Calculated properties

rhombohedral Mg₂S₅Te₂Zn₅ in No. 160 by r2SCANh+SOC → V/N 23 Å^3/atom
Ba3Lu4O9 in R3, +1.2% biaxial strain in the (10-10) plane by r2SCAN → V/N 16 Å^3/atom; vs lab value: unstrained Ba3Lu4O9 (R3): volume 16.24 Å³/atom (diffraction)
Mg4S2SeTe in Amm2 by r2SCAN+SOC → V/N 26 Å^3/atom
Zr2As in I4/mmm, at 4 GPa by LDA → V/N 18 Å^3/atom
tetragonal Br₂Ca₃ClSb in No. 123 by r2SCAN+D3(BJ) → V/N 31 Å^3/atom
cubic AgAlScZn in No. 216, +1% biaxial strain in the (001) plane by r2SCAN → V/N 17 Å^3/atom
trigonal Ag₂CaP₂Sr in No. 164 by PBEsol → V/N 21 Å^3/atom
Ge3Bi2Se2Te4 in R3m by rVV10 → V/N 30 Å^3/atom
tetragonal CaGa₂GePd in No. 107 by r2SCAN → V/N 19 Å^3/atom
ZrGeS2Se2 in P-3m1 by LDA → V/N 21 Å^3/atom
tetragonal Cu₆PtRh in No. 123 by r2SCAN → V/N 12 Å^3/atom
tetragonal GeMo₄Si in No. 97 by HISS → V/N 14 Å^3/atom
tetragonal Ag₂Al₂Cu₂HfZr in No. 115 by PET-OMAD-S (machine-learned potential) → V/N 16 Å^3/atom
trigonal NiPtSb₂ in No. 164 by r2SCAN → V/N 19 Å^3/atom
monoclinic Ca₆S₅Se in No. 12, at 4 GPa by PET-OMAD-S (machine-learned potential) → V/N 21 Å^3/atom
orthorhombic BiCa₄NTe in No. 63 by vdW-DF3-opt2 → V/N 26 Å^3/atom
tetragonal BiLaZr in No. 129 by HSE06 → V/N 29 Å^3/atom
hexagonal CuIn in No. 194, -1.5% uniaxial strain along [1-100] by LDA → V/N 18 Å^3/atom
cubic Heusler GaMn₃ by SevenNet-l3i5 (machine-learned potential) (remark: not the ground state) → V/N 12 Å^3/atom
cubic AlIrOsTi in No. 216 by PET-OMAD-S (machine-learned potential) → V/N 14 Å^3/atom
cubic AsAuSr₂ in No. 225 by PBEsol → V/N 26 Å^3/atom
Ti2ZnNi3Al2 in P-4m2 by r2SCAN-L → V/N 13 Å^3/atom
MoP in P-6m2, -3% biaxial strain in the (11-20) plane by PET-OMat-S (machine-learned potential) → V/N 14 Å^3/atom; vs lab value: unstrained MoP (P-6m2): volume 14.35 Å³/atom (diffraction)
monoclinic Hg₂S₃TeZn₂ in No. 8 by r2SCAN+D4 → V/N 24 Å^3/atom